Calculated properties

[LDA] Pd₂BiO₄ in P1̄, In substituting for Bi, 1 in 4: density of states within about 0.4 eV of the Fermi energy = 0.226 states/eV per atom
[PBEsol] AgNiSO4F in P-1, neutral Ni-on-S antisite, 32-atom cell: total spin moment per cell = 4 μ_B, max. atomic spin moment ms = 1.615 μ_B
[r²SCAN] YIr₂P₂(100) in P4/nmm, 8.2 Å film: vacuum work function = 4.23 eV
[BEEF-vdW] Y₂ScTe₂ in P4/mbm: density of states within about 0.2 eV of the Fermi energy = 0.969 states/eV per atom
[HISS] La₃Pd(100) in Pnma, 3.6 Å film: vacuum work function = 2.95 eV
[LDA] Sr₂InTaO₆ in C2/m, S substituting for O (3-fold site), 1 in 24: calculated largest eigenvalue gap in the neighborhood of the Fermi level = 3.125 eV, calculated energy separation between the highest filled and lowest empty states = 3.125 eV; vs measured: undoped Sr2InTaO6 (P21/c): band gap = 3.84 eV (powder, diffuse reflectance)
[PBEsol] Nb₂W₅(0001) in R3̄m, 12.9 Å film: density of states within about 0.2 eV of the Fermi energy = 0.689 states/eV per atom
[CHGNet 0.3.0 (machine-learned potential)] Ni₂BiSbO₈ in Imm2: arithmetic mean of the Voigt and Reuss shear moduli = 33.51 GPa, aggregate Young's modulus Y (VRH) = 91.67 GPa, highest zone-center phonon frequency of the computed cell = 620.9 cm^-1, energy of mixing ΔE_mix (reference states: NiBiO₄ and NiSbO₄, both in space group I41md) = 3.084 meV/atom, Poisson's ratio (Voigt–Reuss–Hill average) = 0.368, longitudinal wave speed cL in a polycrystal = 4.855 km s⁻¹
[optB88-vdW] YPd₂Ge₂(100) in I4/mmm, 4.2 Å film (remark: doubtful: it includes the strain energy of another functional's geometry): surface energy γ = 1.32 J m⁻²
[HSE06] AgGa₂AsSe₂ in I4̄m2: calculated minimum vertical band gap = 0.904 eV
[HISS+SOC] HgGeSe(100) in P2₁/m, 7.9 Å film: calculated minimum vertical band gap = 1.155 eV
[optB88-vdW] SrZn₂Al₅ in Immm, Tl substituting for Al (7-fold site), 1 in 20: density of states within about 0.4 eV of the Fermi energy = 0.292 states/eV per atom
[GAM] dithallium triselenide(010) in C2/c, 12.6 Å film: EA = 3.63 eV
[HSE06] MgZn3Se4 in P-43m, P substituting for Se, 1 in 16: calculated largest eigenvalue gap in the neighborhood of the Fermi level = 2.413 eV, calculated energy separation between the highest filled and lowest empty states = 0.000 eV
[MGGAC] NbW₂Mo, (010)-oriented film, about 9 Å thick (on the ordered crystal's own axes), with Ta for the outermost Mo: density of states within about 0.2 eV of the Fermi energy = 0.601 states/eV per atom
[BEEF-vdW] Cd₄ZrSc₃Bi₄ in I4̄2m: density of states within about 0.4 eV of the Fermi energy = 0.604 states/eV per atom, energy of mixing ΔE_mix (reference states: CdScBi and CdZrBi, both in space group P4/nmm) = 16.53 meV/atom